crystal	symmetry	system	functional	result	measured
Y2ScInN4	C2/m	(010) surface, 5.0 Å film	r2SCAN+D3(BJ)-ATM	computed VBM–CBM gap 0.29 eV	-
half-Heusler MgAgSb	-	-	PBEsol	volume per atom 22.6 Å3/atom	MgAgSb (I-4c2): volume 22.27 Å³/atom (diffraction)